DFT results

Compound  Symmetry  Case  observed  Method  Remark  Result
Ba4Nb2O9  P63/m  -  -  PBE0@PBE  -  theoretical maximum gap around the Fermi energy 6.263 eV; theoretical HOMO-LUMO gap 6.263 eV
MoP2(010) surface  Cmc21  11.1 Å slab  -  SevenNet-l3i5 (machine-learned potential)  -  γ_surf 0.8 J/m²
Hf2GaSb3  P-4m2  -  a = 3.898, c = 8.627 Å (X-ray powder diffraction)  DFT (PBEsol)  -  cell parameter a 3.880 Å; c 8.583 Å
rock-salt HfN  Fm-3m  -  shear modulus 174 GPa (rock salt), Young's modulus 411 GPa (rock salt), C11 679 GPa (295 K, neutron scattering), C12 119 GPa (rock salt), C44 150 GPa (295 K, neutron scattering)  DFT (r2SCAN)  -  N(E) within ~0.4 eV of EF 0.301 states/eV per atom; G_VRH 166.5 GPa; Hill-averaged Young's modulus 417.8 GPa; elastic modulus C11 612.3 GPa; elastic modulus C12 119.4 GPa; elastic modulus C44 127.4 GPa
LiSr2Ca2GaAs4  Cm  -  -  DFT (PBE)  -  D_calc 3.972 g/cm³; average nearest-neighbour interatomic distance 2.736 Å; cell parameter a 16.34 Å; b lattice parameter 4.337 Å; c 7.455 Å; cell angle beta (conventional cell) 90.56 °
zinc-blende InP(110) surface  F-43m  8.3 Å slab  surface energy 0.86 J/m² ((110) face, fracture surface energy)  PET-OMat-S (machine-learned potential)  -  γ_surf 0.6 J/m²
SnC2SiO8  Imm2  -  -  DFT (PBEsol)  -  volume per atom 12 A^3/atom
L10 CoPt  -  -  a = 2.691, c = 3.684 Å (diffraction); CoPt (phase not stated): density 15.7 g/cm³ (X-ray density)  DFT (PBEsol)  -  cell parameter a 2.657 Å; c 3.678 Å; D_calc 16.24 g/cm³; average nearest-neighbour interatomic distance 2.629 Å; minimum nearest-neighbour distance 2.629 Å
MnFe2NiB2  Fmm2  -  -  DFT (r2SCAN)  -  cell parameter a 4.233 Å; b lattice parameter 7.225 Å; c 7.228 Å
MgCdZn2Te4  Cm  -  -  DFT (PBEsol)  -  cell parameter a 14.66 Å; b lattice parameter 4.411 Å; c 7.719 Å; D_calc 5.250 g/cm³; average nearest-neighbour interatomic distance 2.673 Å; cell angle beta (conventional cell) 99.72 °
MnP-type PdSi(010) surface  Pnma  5.2 Å slab  -  DFT (PBE)  -  average nearest-neighbour interatomic distance 2.409 Å; slab thickness between the outermost nuclei 3.140 Å; minimum nearest-neighbour distance 2.402 Å
h-TiAl2(010) surface  -  6.0 Å slab  -  EAM (force field)  -  γ_surf 1.1 J/m²
ordered PbS0.5Te0.5(010) surface  C2/m  4.4 Å slab  -  DFT (PBE)  -  electron affinity 3.3 eV
InAlPAs  R3m  (11-20) surface, 10.1 Å film  -  DFT (LDA)  -  VBM depth below vacuum 5.4 eV
Ga2TeSe  P63mc  Ge substituting for Ga (next to 1 Ga and 3 Te), 1 in 16  -  r²SCAN+D3(BJ)  doubtful: it includes the strain energy of another functional's geometry  energy of substitution 1.5 eV
3R-WS2  R3m  -  WS2 (single layer, P63/mmc): hole mass 0.4 m_e (monolayer, film, 110 K, ARPES)  DFT (LDA)  -  hole effective mass (harmonic mean over directions) 0.633 m₀
LaMnSi2  Cmcm  -  -  DFT (PBEsol)  -  formation energy -0.6 eV atom⁻¹
GeSiN2O  P21  (001) surface, 14.4 Å film  -  HSE06@PBE  -  theoretical bandgap energy 4.2 eV
Hf2TiN3  I4/mmm  -  -  DFT (PBEsol)  -  cell parameter a 3.123 Å; c 13.27 Å
InGaAl2As2Sb2  Fmm2  -  -  PET-OMat-S (machine-learned potential)  -  bulk modulus B0 51 GPa
SnS2(001) surface  Fd-3m  10.3 Å slab  SnS2 (2H polytype, hexagonal layered, P-3m1): ionisation energy 6.44 eV (single crystal, (001) face, 300 K, XPS valence band and secondary electron cut-off)  hybrid DFT (HSE06)  -  VBM depth below vacuum 6.6 eV
La5Sb3  P63/mcm  neutral V_Sb center, calculated in a cell of 32 atoms  -  DFT (r2SCAN)  -  average outward movement of the atoms coordinating the defect site 0.029 Å; maximum host-atom displacement 0.115 Å
ordered Sn0.125Si0.375Ge0.5  Pmm2  neutral V_Ge center (next to 2 Si and 2 Sn), calculated in a cell of 32 atoms  -  DFT (PBEsol)  -  average outward movement of the atoms coordinating the defect site -0.373 Å; maximum host-atom displacement 0.556 Å
Si2CGe  P3m1  neutral C vacancy, under +2% of biaxial strain in the (0001) plane (on the ordered crystal's own axes), 36-atom cell, from the pure elements  -  DFT (PBEsol)  -  defect formation enthalpy ΔHf -1.0 eV
cubic AlP(110) surface  -  9.7 Å slab  bulk AlP (F-43m): smallest direct gap 3.62 eV  SCAN  -  theoretical direct band gap 1.602 eV
orthorhombic NiGe  -  -  -  DFT (r2SCAN)  -  formation energy -0.3 eV atom⁻¹
InAlNSb(11-20) surface  R3m  5.9 Å slab  -  DFT (PBE)  -  average nearest-neighbour interatomic distance 2.122 Å; slab thickness between the outermost nuclei 4.990 Å; minimum nearest-neighbour distance 1.802 Å
Li2CuO2  Immm  -  ordered moment 0.92 μB (for Cu, very low temperature)  DFT (r2SCAN)  -  maximum atom-resolved spin moment 0.597 μ_B
GaBSb2  R3m  -  -  DFT (r2SCAN)  -  N(E) within ~0.4 eV of EF 0.063 states/eV per atom
fluorite-type PtIn2  -  neutral V_Pt center, 24-atom host supercell, In-rich regime  -  WC  doubtful: it includes the strain energy of another functional's geometry  defect formation enthalpy ΔHf 0.5 eV
Ru5Ir  P-6m2  Ag_Ru center (site 2 of 3), Ag doping level: 20%  -  WC  doubtful: the average over energy may be far from the value at the Fermi level itself, and can even change the other way  N(E) within ~0.4 eV of EF 0.921 states/eV per atom
Ti3PdSi4  Pm  Bi_Si center (site 4 of 4), Bi doping level: 6.25%  -  optB88-vdW  -  N(E) within ~0.4 eV of EF 0.551 states/eV per atom